Formula  Space group  Case  Theory  Remark  Calculated min. direct gap [eV]  observed
SnZnS$_2$  R$\bar{3}$m  -  DFT-HSE06  -  1.657  -
InGaAl2N4  P-42m  +1% biaxial strain in the (001) plane  WC  -  1.858  -
SrTaNO$_2$  Pmc2$_1$  -  DFT-PBEsol  -  1.183  SrTaNO2 (alloy, I4/mcm): band gap = 2.2 eV
B1 NaI  -  biaxial ε$_∥$ = -0.5%, (111) plane  DFT-PBE  -  3.524  unstrained NaI (Fm-3m): band gap = 5.9 eV
Cs$_4$ZnCl$_6$  Im$\bar{3}$m  uniaxial strain ε = -1.5% along [001]  DFT-PBEsol  -  4.091  -
GeSi$_5$C$_6$  P3m1  biaxial ε$_∥$ = -3%, (0001) plane  HSE06@PBE  -  4.108  -
ordered Ga$_{0.5}$Al$_{0.5}$Sb  P3m1  -  HSE06@PBE  -  1.032  -
Ba$_2$WTeO$_8$  I$\bar{4}$  -  HSE06@PBE  -  5.003  -
ordered Hg$_{0.25}$Mg$_{0.75}$S$_{0.5}$Se$_{0.5}$  P3m1  biaxial ε$_∥$ = -2%, (11$\bar{2}$0) plane  TPSS  -  1.213  -
TaVO$_5$  I4mm  pressure: 6 GPa  rev-vdW-DF2  -  0.193  -
MgZn4S5  I-4  -  DFT-PBEsol  -  2.313  -
vacancy-ordered double perovskite Rb2SnBr6  Fm-3m  at 4 GPa  GW (G0W0@PBE)  -  2.297  -
HfSn$_3$O$_8$  Cmmm  biaxial ε$_∥$ = -1.5%, (001) plane  mBJ  -  3.530  -
MgZnO2  Pmn21  -3% uniaxial strain along [010]  HSE06@PBE  -  3.586  MgZnO2 (alloy, P63mc): band gap = 4.5 eV (film)
LaCu$_2$InO$_4$  C2/m  biaxial ε$_∥$ = +1%, (001) plane  HSE03  -  2.077  -
M'-YTaO$_4$  P2/c  -  HSE06@PBE  -  6.334  YTaO4 (C2/c): band gap = 5.0 eV (transmittance)
ordered In$_{0.5}$Ga$_{0.5}$N  P6$_3$mc  pressure: 2 GPa  r2SCAN+rVV10  -  0.624  In0.5Ga0.5N (alloy, wurtzite, P63mc): band gap = 1.75 eV (film, 295 K, optical absorption)
CdMg5Te6  C2  +1% uniaxial strain along [010]  HSE06@PBE  -  1.803  -
BaTiCO  P3m1  -  SCAN  -  1.483  -
ordered CuIn$_{0.5}$Al$_{0.5}$O$_2$  P$\bar{3}$m1  -  DFT-HSE06  -  3.172  -
ordered Ga$_{0.2}$Al$_{0.8}$P  Imm2  -  PBE0@PBE  -  2.970  -
B1 LiCl  -  +2% biaxial (110) strain at constant perpendicular cell length  PBE0  -  8.405  unstrained LiCl (rock salt, Fm-3m): band gap = 9.4 eV (mostly low-temperature values)
ordered Ge$_{0.5}$Si$_{0.5}$S$_2$  I$\bar{4}$  -  mBJ  -  3.339  -
Sn4ZnSe5  I4/mmm  -  DFT-r2SCAN  doubtful: the gap is so narrow that the bands may be crossed or inverted  0.720  -
Li$_2$GeTeO$_6$  R3  biaxial ε$_∥$ = -1%, (0001) plane  LAK  -  2.952  unstrained Li2GeTeO6 (R3): band gap = 4.65 eV (powder, diffuse reflectance)
SrCaSn2O6  I-42m  -  r2SCANh  -  4.038  -
PbSe  F$\bar{4}$3m  -  HSE06@PBE  -  1.562  PbSe (rocksalt, Fm-3m): smallest direct gap = 0.29 eV (300 K)
Li$_4$SrSe$_2$I$_2$  P4/mmm  uniaxial strain ε = +2% along [110]  GW (G0W0@PBE)  -  3.883  -
Sr$_2$TiSnO$_6$  P4/mmm  -  DFT-HSE06  -  4.432  -
B1 BaO  -  pressure: 1 GPa  PBE0@PBE  -  4.261  BaO (NaCl type, Fm-3m) at ambient pressure: smallest direct gap = 3.98 eV (single crystal, 2 K, direct gap at X point)
ordered Ge$_{1.5}$Si$_{1.5}$N$_4$  P$\bar{6}$  pressure: 20 GPa  HSE06@PBE  -  5.336  -
CdCl$_2$  R$\bar{3}$m  -  GW (G0W0@PBE)  -  5.520  band gap = 6.4 eV (single crystal, near-normal-incidence reflectance)